Computed values

When RbLi2PBr6 (R-3) is calculated with DFT (PBEsol), the K0 is 14 GPa.
We ran DFT (PBEsol) on Pb3S2Se (P4/mmm, no. 123) and found that its K0 is 57 GPa.
When chalcopyrite silver gallium ditelluride is calculated with DFT (r2SCAN), the K0 is 46 GPa. Measurements on it find a bulk modulus of 41.2 GPa (by x-ray diffraction under pressure, on a powder).
We ran hybrid DFT (HSE06) on FeCoSi4 (I422) and found that its K0 is 210 GPa.
We ran DFT (PBEsol) on Cs2AuCl (Fm-3m) and found that its K0 is 16 GPa.
We ran PET-OMAD-S (machine-learned potential) on SrAu2Al3 (P6/mmm, no. 191) and found that its K0 is 84 GPa.
We ran optB88-vdW on NbAuAl2 (P4/mmm, no. 123) and found that its K0 is 141 GPa.
We ran DFT (PBEsol) on Mg4PdTl (I422, no. 97) and found that its K0 is 56 GPa.
When LiCuHgSiS4 (I-4, no. 82) is calculated with PET-MAD-S 1.6 (machine-learned potential), the K0 is 57 GPa.
When ScTeH (P-6m2, no. 187) is calculated with hybrid DFT (HSE06), the K0 is 83 GPa.
When Sn2GeSiO8 (C2/m, no. 12) is calculated with PET-OMAD-S (machine-learned potential), the K0 is 220 GPa.
We ran DFT (PBEsol) on MgRh2Si (P4/mmm, no. 123) and found that its K0 is 159 GPa.
When Ti4TaC4 (I4/m) is calculated with DFT (PBEsol), the K0 is 232 GPa.
We ran SevenNet-0 (machine-learned potential) on Co2In2Ge (P-3m1, no. 164) and found that its K0 is 113 GPa.
When silver(I) hexafluoroantimonate (R-3, no. 148) is calculated with DFT (r2SCAN) (remark: doubtful: it relaxed to a cell whose proportions differ from the given one's by over 8%), the K0 is 13 GPa.
We ran DFT (PBEsol) on MgAg6Al (P4/mmm) and found that its K0 is 107 GPa.
We ran DFT (r2SCAN) on YLu3Zn2In2 (P-4m2, no. 115) and found that its K0 is 69 GPa.
When ordered Mg0.25Hg0.75Se (Pm-3m, no. 221) is calculated with PET-OMat-S (machine-learned potential), the K0 is 57 GPa.
We ran MACE-MPA-0 (machine-learned potential) on TiTaZn4 (P4/mmm, no. 123) and found that its K0 is 126 GPa.
When Y3Zn2Ga (P-3m1, no. 164) is calculated with PET-OMat-S (machine-learned potential), the K0 is 59 GPa.
We ran MACE-MPA-0 (machine-learned potential) on Ti2FeZn3 (R-3m, no. 166) and found that its K0 is 123 GPa.
We ran DFT (PBEsol) on WMoSi (Pmmn) and found that its K0 is 257 GPa.
When Ca4AsSeSCl (I-4m2) is calculated with DFT (PBEsol), the K0 is 48 GPa.
We ran DFT (PBEsol) on HfTi3CN3 (Pm-3m, no. 221) and found that its K0 is 286 GPa.